* face-centered cubic Ag: DFT (LDA) volume 16.1 Å³ per atom; vs observed: volume = 17.06 Å³/atom (diffraction)
* ordered AlP0.5As0.5 [#156]: DFT (r2SCAN) volume 21.7 Å³ per atom
* tetradymite-type Sb2SeTe2 [R-3m], +3.6% uniaxial strain along [0001]: PBE+D3(BJ) volume 30.3 Å³ per atom; vs observed: unstrained Sb2SeTe2 (R-3m): volume = 30.32 Å³/atom (302 K, diffraction)
* ceria (CeO2): RPBE volume 14.0 Å³ per atom; vs observed: volume = 13.19 Å³/atom (295 K, diffraction)
* Pt1 Se4 Zr1 [#10], +3% uniaxial strain along [100]: DFT (LDA) volume 21.9 Å³ per atom
* 14H-SiC [#156], +1.5% biaxial strain in the (10-10) plane: DFT-PBE volume 10.8 Å³ per atom; vs observed: unstrained SiC (P3m1): volume = 10.35 Å³/atom (diffraction)
* Cu3In4 [I4/mmm], +3% biaxial strain in the (100) plane: DFT-PBEsol volume 19.3 Å³ per atom
* B2 Co1 Ni1 [#11]: PET-OMat-S (machine-learned potential) volume 7.9 Å³ per atom
* Ni3Sn2Bi2 [C2/m], +1.5% biaxial strain in the (001) plane: DFT (r2SCAN) volume 19.6 Å³ per atom
* Cu1 K1 O3 Sb1 [#44]: DFT-PBEsol volume 13.7 Å³ per atom
* zinc-blende CdS: DFT (r2SCAN) volume 25.3 Å³ per atom; vs observed: volume = 24.81 Å³/atom (diffraction)
* ordered Mg0.6Zn0.4O [#12], +1.5% uniaxial strain along [001]: rigid-ion Morse (force field) volume 9.4 Å³ per atom
* In3AlO6 [R3]: SevenNet-l3i5+D3(BJ) (machine-learned potential) volume 11.7 Å³ per atom
* ordered Ga0.5Al0.5P [#160]: DFT (r2SCAN) volume 20.4 Å³ per atom
* CoNiSi4 [P4/mmm], +0.5% biaxial strain in the (001) plane: SevenNet-0 (machine-learned potential) volume 13.1 Å³ per atom
* Co2 Cu4 Pd1 Pt1 [#99]: MACE-MPA-0 (machine-learned potential) volume 12.8 Å³ per atom
* WO3 [Pm-3m], +1% biaxial strain in the (110) plane: DFT-PBE volume 14.0 Å³ per atom; vs observed: unstrained WO3 (P21/c): volume = 13.22 Å³/atom (diffraction)
* Zr5C2N3 [C2/m]: DFT-PBEsol volume 12.2 Å³ per atom
* Hf3Mo2CrN6 [P3m1], +2% uniaxial strain along [11-20]: DFT-PBEsol (remark: not the ground state) volume 10.7 Å³ per atom
* Na2AgSn [P63/mmc], +1.5% uniaxial strain along [0001]: DFT-PBE volume 27.0 Å³ per atom
* Pb1 S1 Se1 Sn1 [#25], -1.5% biaxial strain in the (001) plane: optB86b-vdW volume 26.9 Å³ per atom
* Hf1 S1 Se1 [#12]: r²SCAN+rVV10 volume 23.9 Å³ per atom
* Li3 O12 Ta1 Te4 [#1], -1.5% biaxial strain in the (001) plane: SevenNet-0 (machine-learned potential) volume 14.5 Å³ per atom
* Co1 Fe1 Pt2 [#225]: DFT (r2SCAN) (remark: not the ground state) volume 14.0 Å³ per atom